First-principles data

Crystal; Space group; Method; ΔE_f [eV/atom]; experimental value
rock-salt barium sulphide; Fm-3m; PET-MAD (a learned potential that was trained on r²SCAN), at its own relaxed structure and not DFT's; -2.5; formation enthalpy -465 kJ/mol, or -2.41 eV/atom (293 K)
α-iron tetraphosphide; P2_1/c; rev-vdW-DF2; -0.4; -
cubic Pd2TiIn; Fm-3m; B3LYP; -0.6; -
D022 TaPd3; -; AM05; -0.5; formation enthalpy -144.4 kJ/mol (direct synthesis calorimetry at 1473 K)